Computed values

| Compound | Space group | System | Theory | Computed band gap [eV] | experiment |
|---|---|---|---|---|---|
| scheelite-type CaWO₄ | - | - | HSE06@PBE | 6.0 | - |
| MgCr₂O₄ | I4₁/amd | - | PBEsol0 | 5.2 | MgCr2O4 (Fd-3m): band gap = 2.98 eV (nanostructure) |
| MgSn₃O₄ | P4mm | under 8 GPa | HSE06@PBE | 0.5 | - |
| AuCrSe₂ | P-3m1 | - | r2SCAN | 0.0 | - |